DFT results

Formula, Symmetry, Case, Functional, Remark, Result
AgPt5S8 (311) surface, F-43m, -, r²SCAN, -, specific surface energy 0.65 J m-2
Gd2O3, Ia-3, -, "an estimate of Ce³⁺'s light (r²SCAN+U ΔSCF and a learned potential's force constants, scaled to measurement)", -, predicted energy of the 5d–4f luminescence of Ce³⁺ 1.89 eV
La2WN3, Immm, "neutral Vac_N center, nitrogen chemical potential at its upper limit", r²SCAN, -, formation energy E_f 2.63 eV
Al35MoN36, Cm, -, HSEsol, -, density ρ 3.44 g/cm³; signed distance to the hull of all other phases (positive above) 51 meV atom⁻¹
double perovskite Ba2MnMoO6, Fm-3m, -, r²SCAN, -, bulk modulus B0 134 GPa
LiV4O10, P-1, -, r²SCAN+U, -, E_form -2.36 eV atom⁻¹
InAl2P3, Cc, -, r²SCAN, -, magnetic moment 0.00 Bohr magnetons per atom
Ba3Mn2O8, R-3m, -, r²SCAN+U, -, bulk modulus B0 79 GPa
NaSrHg (001) surface, P4/nmm, sites: 2, "RPA, on RPBE's structures", relaxed again to an a axis 10% longer than its try's, E_ads^RPA(CO) -0.19 eV
kagome Fe3Sn2, -, vacancy: Fe, two-component LDA, -, fraction of the positron density within 2 Å of the Fe vacancy 62 %
GdB, Cmcm, -, r²SCAN+rVV10, -, elongation of the equilibrium morphology 1.07; flatness of the minimum-surface-energy crystal shape 1.63; Wulff area fraction of the main facet family 29 %; average surface energy of the equilibrium crystal shape 1.35 J m-2; E_form (5 nm NP) -0.225 eV atom⁻¹; Wulff crystal sphericity 0.91
Co2FePb (100) surface, Fm-3m, -, r²SCAN, -, electron work function 4.05 eV
In6MoO12, R-3, -, an optimally tuned hybrid (PBE-based), -, tuned short-range Fock exchange fraction α 18.0 %; Wannier function spread (tuning orbital) 1.25 Å²
ScAsS, P4/nmm, -, r²SCAN, -, E_form -1.51 eV atom⁻¹
Ba2PdO3, Immm, -, r²SCAN, -, E_form -2.20 eV atom⁻¹
Ba2Sn3O8, C2/m, -, HSE06, -, "HSE06 Fermi surface complexity factor for electrons 1; smallest principal electron effective mass (HSE06) 0.31 mₑ; largest principal electron effective mass (HSE06) 0.49 mₑ; assured Nv*K* for electrons (HSE06) 1; assured HSE06 electron DOS effective mass 0.38 mₑ; minimum vertical separation between the two lowest conduction bands near the CBM (HSE06, up to 5 eV) 3.15 eV"
Mo2Co, I4/mcm, -, r²SCAN, -, largest atomic magnetic moment 0.77 Bohr magnetons; saturation magnetisation μ_0M_s 0.00 T; spin polarization ratio at the Fermi energy (absolute value) 0.00 %; FM stabilisation energy against the most favourable competing order -12 meV per magnetic atom
ordered CdGe0.5Si0.5As2, I-4, face: (0 0 1), r²SCAN+rVV10, -, (001) surface energy (lowest-energy termination) 0.66 J m-2
Sc3Fe7B2, R-3m, -, r²SCAN, -, largest atomic magnetic moment 2.62 Bohr magnetons; saturation magnetisation μ_0M_s 0.97 T; spin polarization ratio at the Fermi energy (absolute value) 4 %; FM stabilisation energy against the most favourable competing order 20 meV per magnetic atom
SrFeTeO6, C2, -, r²SCAN, -, bulk modulus B0 101 GPa
MgCd2S3, Cmc21, -, r²SCAN+rVV10, -, flatness of the minimum-surface-energy crystal shape 1.01; average surface energy of the equilibrium crystal shape 0.67 J m-2; E_form (5 nm NP) -0.941 eV atom⁻¹
BaHo2O4, Pnma, -, r²SCAN+rVV10, -, density ρ 8.32 g/cm³; signed distance to the hull of all other phases (positive above) -13 meV atom⁻¹
In3AsSe3, R3m, "neutral Vac_Se center, selenium chemical potential at its upper limit", r²SCAN+rVV10, -, formation energy E_f 2.58 eV
GeAs2Te4, R-3m, -, HSE06+D3, -, magnetic moment 0.00 Bohr magnetons per atom